DFT results

rhombohedral Cd in R3̄m by r²SCAN => volume 21.7 Å³/atom; vs experiment: Cd (P63/mmc): volume = 21.59 Å³/atom (diffraction)
orthorhombic AgTaO₃ in Cmcm by MACE-MPA-0 (machine-learned potential) (remark: doubtful: it relaxed to a cell whose proportions differ from the given one's by over 8%) => volume 18.4 Å³/atom; vs experiment: AgTaO3 (R3c): volume = 12.10 Å³/atom (diffraction)
cubic LiCd₃ in Fm3̄m, at 3 GPa by PBEsol => volume 18.2 Å³/atom
monoclinic Al₄N₃F₃ in C2, +1% equibiaxial strain in (001) by r²SCAN => volume 9.8 Å³/atom
hexagonal HfP in P6₃/mmc by rev-vdW-DF2 => volume 18.3 Å³/atom
orthorhombic In₂GaSb₂Bi in Imm2, -4.5% uniaxial deformation along [001] by PET-OMat-S (machine-learned potential) => volume 35.1 Å³/atom
LaLuO3 in Pnma, +1.5% uniaxial strain along [010] by SevenNet-l3i5 (machine-learned potential) => volume 14.8 Å³/atom
tetragonal HfVO₄ in I4̄m2, relaxed from F₂₂₂ by PBEsol => volume 12.2 Å³/atom
tetragonal LaYTi₂O₆ in I4̄2m by MACE-MPA-0 (machine-learned potential) => volume 12.1 Å³/atom
α-Co in P6₃/mmc, +1% uniaxial deformation along [0001] by PBEsol => volume 10.4 Å³/atom; vs experiment: unstrained Co (P63/mmc): volume = 11.07 Å³/atom (diffraction)
Co2Ni2SiGe in P-6m2, at 8 GPa by r²SCAN => volume 10.6 Å³/atom
Zr3NbC4 in R-3m by MACE-MPA-0 (machine-learned potential) => volume 12.7 Å³/atom
monoclinic BaNi₂As₂ in C2/m by PBE => volume 20.5 Å³/atom
rhombohedral Ga₅Al₂P₂As₅ in R3m by GFN1-xTB (tight binding) => volume 22.9 Å³/atom
Al4SiO8 in C2/m, at 1.5 GPa by r²SCAN => volume 9.4 Å³/atom
rhombohedral SbCl₃ in R3̄, at 1 GPa by optB88-vdW => volume 28.8 Å³/atom
rhombohedral ordered KTa₀.₅Nb₀.₅O₃ in R3m, at 4 GPa by WC (remark: doubtful) => volume 12.4 Å³/atom
orthorhombic Ta₂NbAl₆ in C222 by MACE-MPA-0 (machine-learned potential) => volume 16.7 Å³/atom
hexagonal Ga₂AlN₃ in P6₃mc by PBE => volume 11.4 Å³/atom
α-MgH₂ in P4₂/mnm, at 16 GPa by CHGNet 0.3.0 (machine-learned potential) => volume 8.2 Å³/atom; vs experiment: MgH2 (P42/mnm) at ambient pressure: volume = 10.27 Å³/atom (diffraction)
TaAl in P4/mmm by SCAN => volume 16.3 Å³/atom
TaWSSe3 in P3m1, +1.5% biaxial strain in the (0001) plane by PBE+D3(BJ) => volume 20.5 Å³/atom
W3TlO9 in P6mm by PBE => volume 14.3 Å³/atom
tetragonal MnCo₄Ni₃ in P4̄m2, -0.8% equibiaxial strain in (100) by PBEsol => volume 10.5 Å³/atom